DFT results

1. C4H10 (space group P21/c), P = 1 GPa: HSE06+D3 lattice parameter along the a axis 5.486 angstrom, b-axis lattice constant 4.976 angstrom, c 7.466 angstrom, density 0.980 g cm⁻³, mean nearest-neighbor separation 1.092 angstrom, shortest H–neighbor distance in the first coordination shell 1.090 angstrom [expt.: C4H10 (P21/c): a = 5.708, b = 5.174, c = 7.87 Å (65 K, neutron powder diffraction, on the paper's own axes)]
2. La2PdCuO6 (space group R-3): r²SCAN lattice parameter along the a axis 5.651 angstrom, c 13.23 angstrom, density 7.405 g cm⁻³, mean nearest-neighbor separation 2.083 angstrom, shortest Cu–neighbor distance in the first coordination shell 1.999 angstrom, first-shell Cu bond distance (max.) 1.999 angstrom
3. TaS2 (space group R-3m), +2% uniaxial deformation along [0001]: r2SCAN+D3(BJ) lattice parameter along the a axis 3.360 angstrom, c 36.59 angstrom, density 6.822 g cm⁻³, mean nearest-neighbor separation 2.466 angstrom, shortest S–neighbor distance in the first coordination shell 2.466 angstrom, first-shell S bond distance (max.) 2.466 angstrom [expt.: unstrained TaS2 (phase not stated): density 6.86 g/cm³; unstrained TaS2 (γ, C19 type, R-3m): a = 3.32 Å (X-ray diffraction)]
4. α-B (space group R-3m), -0.8% uniaxial strain along [11-20]: HSE lattice parameter along the a axis 4.874 angstrom, c 12.50 angstrom, density 2.525 g cm⁻³, mean nearest-neighbor separation 1.714 angstrom, shortest B–neighbor distance in the first coordination shell 1.664 angstrom, first-shell B bond distance (max.) 1.998 angstrom [expt.: unstrained B (α-rhombohedral, R-3m): a = 4.91, c = 12.57 Å; unstrained B (β-rhombohedral, R-3m): density 2340 kg/m³]
5. V3Co7 (space group C2/m), biaxial ε∥ = -0.5%, (100) plane: r²SCAN lattice parameter along the a axis 12.79 angstrom, b-axis lattice constant 3.480 angstrom, c 4.916 angstrom, density 8.802 g cm⁻³, mean nearest-neighbor separation 2.415 angstrom, shortest V–neighbor distance in the first coordination shell 2.399 angstrom
6. Pd3Au2Ga2 (space group C2/m), -1% uniaxial deformation along [001]: r²SCAN (remark: doubtful: the cells may differ in a second way, such as a distortion that only some of them made, so their differences needn't come from the stated change) lattice parameter along the a axis 8.202 angstrom, b-axis lattice constant 4.008 angstrom, density 12.55 g cm⁻³, mean nearest-neighbor separation 2.571 angstrom, shortest Pd–neighbor distance in the first coordination shell 2.495 angstrom, first-shell Pd bond distance (max.) 3.360 angstrom
7. Cu2ZnGeS4 (space group Ama2): r²SCAN lattice parameter along the a axis 7.715 angstrom, b-axis lattice constant 7.476 angstrom, c 10.47 angstrom, density 4.328 g cm⁻³, mean nearest-neighbor separation 2.257 angstrom, shortest S–neighbor distance in the first coordination shell 2.219 angstrom [expt.: Cu2ZnGeS4 (orthorhombic wurtz-stannite, Pmn21): density 4.35 g/cm³ (calculated from X-ray cell)]
8. TaNb4Ru5 (space group P2/m): r²SCAN lattice parameter along the a axis 6.944 angstrom, b-axis lattice constant 3.071 angstrom, c 7.460 angstrom, density 11.12 g cm⁻³, mean nearest-neighbor separation 2.642 angstrom, lattice parameter β (conventional cell) 96.51 °
9. BaAl4O7 (space group C2/c): HSE lattice parameter along the a axis 13.22 angstrom, b-axis lattice constant 9.236 angstrom, c 5.618 angstrom, density 3.576 g cm⁻³, mean nearest-neighbor separation 1.826 angstrom, lattice parameter β (conventional cell) 104.7 °
10. CaGe2O5 (space group P-1): HSE lattice parameter along the a axis 5.456 angstrom, b-axis lattice constant 5.521 angstrom, c 6.902 angstrom, density 4.817 g cm⁻³, mean nearest-neighbor separation 1.834 angstrom, shortest O–neighbor distance in the first coordination shell 1.745 angstrom [expt.: c = 6.862 Å (powder X-ray diffraction, on the paper's own axes); CaGe2O5 (phase not stated): density 4.86 g/cm³]
11. C7H3F2N (space group P21/m): r2SCAN+D3(BJ) (remark: doubtful) lattice parameter along the a axis 3.680 angstrom
12. PrAlH6 (space group R-3m): GGA-PBEsol lattice parameter along the a axis 6.278 angstrom, c 6.090 angstrom, density 4.169 g cm⁻³, mean nearest-neighbor separation 1.805 angstrom [expt.: a = 6.411, c = 6.212 Å (powder, diffraction refinement)]
13. Rh2Co (space group C2/m), -1.5% uniaxial deformation along [010]: GGA-PBEsol lattice parameter along the a axis 9.614 angstrom, b-axis lattice constant 2.612 angstrom, c 6.213 angstrom, density 11.63 g cm⁻³, mean nearest-neighbor separation 2.556 angstrom, shortest Rh–neighbor distance in the first coordination shell 2.548 angstrom
14. Si2C3 (space group R3m), at 4 GPa: r2SCAN+rVV10 (remark: doubtful: the cell's symmetry or starting geometry may have kept it from a lower structure) lattice parameter along the a axis 2.787 angstrom, c 42.22 angstrom, density 3.236 g cm⁻³, ΔV/V0 -2.282 %
15. Ni2Pd4Cu3Sn3 (space group P3m1), P = 2 GPa: r²SCAN lattice parameter along the a axis 4.351 angstrom, c 10.68 angstrom, density 10.34 g cm⁻³, mean nearest-neighbor separation 2.575 angstrom, shortest Pd–neighbor distance in the first coordination shell 2.571 angstrom, first-shell Pd bond distance (max.) 3.254 angstrom
16. Hf2Ge (space group I4/mcm): r²SCAN lattice parameter along the a axis 6.596 angstrom, c 5.294 angstrom, density 12.39 g cm⁻³, mean nearest-neighbor separation 2.764 angstrom, shortest Ge–neighbor distance in the first coordination shell 2.647 angstrom, first-shell Ge bond distance (max.) 2.823 angstrom [expt.: a = 6.58, c = 5.37 Å (CuAl2 type)]
17. In3Sc2N5 (space group C2/m): r²SCAN lattice parameter along the a axis 10.71 angstrom, b-axis lattice constant 3.268 angstrom, c 7.979 angstrom, density 6.859 g cm⁻³, mean nearest-neighbor separation 2.278 angstrom, lattice parameter β (conventional cell) 119.0 °
18. C17Fe5NiO16 (space group P-1): HSE06+D3 lattice parameter along the a axis 8.954 angstrom, b-axis lattice constant 9.475 angstrom, c 15.36 angstrom, density 2.284 g cm⁻³, mean nearest-neighbor separation 1.260 angstrom [expt.: a = 9.029, b = 9.567, c = 15.599 Å (single crystal, 296 K, single-crystal X-ray diffraction, on the paper's own axes)]
19. eta-AuSn4 (space group Ccce): r²SCAN lattice parameter along the a axis 6.493 angstrom, b-axis lattice constant 12.04 angstrom, c 6.535 angstrom, density 8.737 g cm⁻³, mean nearest-neighbor separation 2.892 angstrom, shortest Au–neighbor distance in the first coordination shell 2.892 angstrom [expt.: a = 6.547, b = 11.757, c = 6.496 Å (X-ray diffraction, on the paper's own axes); AuSn4 (η, PtSn4 type, Aea2): density 9.2 g/cm³]
20. Hf3Mo2C2N3 (space group R3m), P = 5 GPa: r²SCAN lattice parameter along the a axis 3.212 angstrom, c 37.77 angstrom, density 11.71 g cm⁻³, mean nearest-neighbor separation 2.186 angstrom, shortest N–neighbor distance in the first coordination shell 2.182 angstrom, first-shell N bond distance (max.) 2.447 angstrom
21. tetragonal CHN, P = 2 GPa: HSE06+D3 lattice parameter along the a axis 4.043 angstrom, c 4.189 angstrom, density 1.311 g cm⁻³, mean nearest-neighbor separation 1.105 angstrom, shortest C–neighbor distance in the first coordination shell 1.083 angstrom, first-shell C bond distance (max.) 1.149 angstrom [expt.: CHN (phase I (tetragonal, high-temperature), I4mm) at ambient pressure: a = 4.63, c = 4.34 Å (diffraction)]
22. HfTaO4 (space group P4/nmm), P = 15 GPa: r²SCAN lattice parameter along the a axis 3.498 angstrom, c 9.782 angstrom, density 11.75 g cm⁻³, mean nearest-neighbor separation 2.130 angstrom, shortest O–neighbor distance in the first coordination shell 2.124 angstrom, first-shell O bond distance (max.) 2.479 angstrom
23. TiCr2S6 (space group C2/m), -1.5% uniaxial deformation along [010]: rVV10 lattice parameter along the a axis 12.54 angstrom, b-axis lattice constant 3.346 angstrom, c 8.080 angstrom, density 3.503 g cm⁻³, mean nearest-neighbor separation 2.368 angstrom, shortest S–neighbor distance in the first coordination shell 2.353 angstrom
24. Fe4PtPdNi2 (space group Cmmm), P = 2.5 GPa: GGA-PBEsol lattice parameter along the a axis 5.177 angstrom, b-axis lattice constant 10.27 angstrom, c 3.596 angstrom, density 11.16 g cm⁻³, mean nearest-neighbor separation 2.468 angstrom, shortest Pt–neighbor distance in the first coordination shell 2.567 angstrom